With r2SCAN, we obtain for rhombohedral MoLiN$_{2}$ [R3m] a shear modulus of elasticity of 81 GPa and an E-modulus of 209 GPa.
Calculations on triclinic AlIn$_{3}$Cu$_{4}$Se$_{8}$ [P1] with HSE06 yield a calculated E$_{gap}$ of 1.08 eV. Experiment gives CuIn0.75Al0.25Se2 (alloy, I-42d) a band gap of 1.2 eV (film, optical transmission).
Calculations on a Cu15Si4-type Li$_{15}$Ge$_{4}$(110) slab with RPBE yield a RPBE ΔE$_{ads}$(*N) of -0.27 eV.
With r2SCAN+rVV10, we obtain for cubic AgSe$_{2}$ [Pa-3] a shear modulus of elasticity of 20 GPa and an E-modulus of 53 GPa.
With r2SCAN, we obtain for orthorhombic Al$_{2}$SiO$_{6}$H$_{2}$ [Pna2$_{1}$] a self-trapping energy of the hole polaron of 1.052 eV and a depth of the in-gap state of the self-trapped hole of 2.55 eV.
Calculations on tetragonal Zn$_{2}$PdTi$_{3}$ [P4mm] with r2SCAN yield a density ρ of 6.83 g/cm^3, an E$_{hull}$ (compound itself excluded from the hull) of 24 meV per atom, an atomization energy per atom of 3.87 eV per atom and a density of states at the Fermi level of 0.52 per eV per atom.
Calculations on tetragonal Ga$_{2}$Mn$_{5}$Si [I4/mmm] with r2SCAN yield a V/N of 12.8 A^3/atom.
Calculations on MgHgS2 [I-42d] with r2SCAN yield a K$_{0}$ of 59 GPa.
With HSE06, we obtain for hexagonal HgSHBr [P6$_{3}$mc] a calculated minimum direct energy gap of 2.09 eV and a calculated band gap with SOC of 2.05 eV.
Calculations on tetragonal SnZnLi$_{2}$Te$_{4}$ [I-42m] with r2SCAN+rVV10, for its lowest face yield a surface formation energy per unit area of 0.42 J/m² and a surface ionization energy of 4.39 eV.
With r2SCAN, we obtain for a tetragonal CuLaOTe(102) slab [P4/nmm] a surface energy of 0.48 J/m².
With r2SCAN+D4, we obtain for monoclinic SiTeS [P2$_{1}$/c] a V/N of 29.6 A^3/atom.
With r2SCANh, we obtain for monoclinic WCrSr$_{2}$O$_{6}$ [C2/m] (remark: the magnetic order is undecided) a highest magnetic moment on any atom of 2.24 Bohr magnetons, a volume magnetization μ$_{0M}$ of 0.20 T and a min(E$_{non}$-FM) − E$_{FM}$ of 47 meV per magnetic atom.
With r2SCAN+rVV10, we obtain for Sr2CdIn3 [P3m1] a K$_{0}$ of 40 GPa.
With r2SCAN, we obtain for tetragonal La$_{8}$Ge$_{5}$S [I-4] a V/N of 28.8 A^3/atom.
Calculations on Y18Cu6SnSi5S42 [R3] with r2SCANh yield a V/N of 20.3 A^3/atom.
Calculations on tetragonal ZrGe$_{2}$O$_{6}$ [P4$_{2}$/mnm] with G0W0 with spin-orbit coupling yield a calculated E$_{gap}$ of 5.01 eV.
With r2SCAN, we obtain for a tetragonal Ru$_{5}$Fe$_{11}$(100) slab [P4/mmm] a surface energy of 2.73 J/m².
With r2SCAN+rVV10, we obtain for rhombohedral GaGeSe [R-3m] a magnetic moment per atom of 0.00 μ_B/atom.
Calculations on orthorhombic Cd$_{4}$OS$_{3}$ [Pmn2$_{1}$] with r2SCAN+rVV10 yield a CB to CB+1 separation ΔE at the CBM k-point of 1.69 eV, a smallest energy separation to the next band among states near the valence band maximum of 0.00 eV, a smallest principal effective mass of holes of 0.62 m₀, a hole effective mass in the heaviest direction of 2.22 m₀, an absolute VBM offset between spin channels of 0.00 eV and a splitting between the top two valence bands at the VBM of 0.06 eV.
Calculations on β-SbBr$_{3}$ with HSE06+D3 yield a calculated E$_{gap}$ of 3.80 eV.
Calculations on monoclinic AgLa$_{4}$O$_{7}$ [C2/m] with r2SCAN+rVV10 yield a formation energy of -3.17 eV per atom.
With r2SCAN+D4, we obtain for monoclinic TaXe$_{15}$N$_{16}$H$_{16}$O$_{48}$F$_{32}$ [Cm] (remark: the magnetic order is undecided) a highest magnetic moment on any atom of 0.37 Bohr magnetons, a volume magnetization μ$_{0M}$ of 0.01 T and a min(E$_{non}$-FM) − E$_{FM}$ of 0.0 meV per magnetic atom.
With r2SCAN+rVV10, we obtain for trigonal CdO$_{2}$C$_{2}$N$_{2}$ [P-3m1] a calculated E$_{gap}$ of 4.08 eV.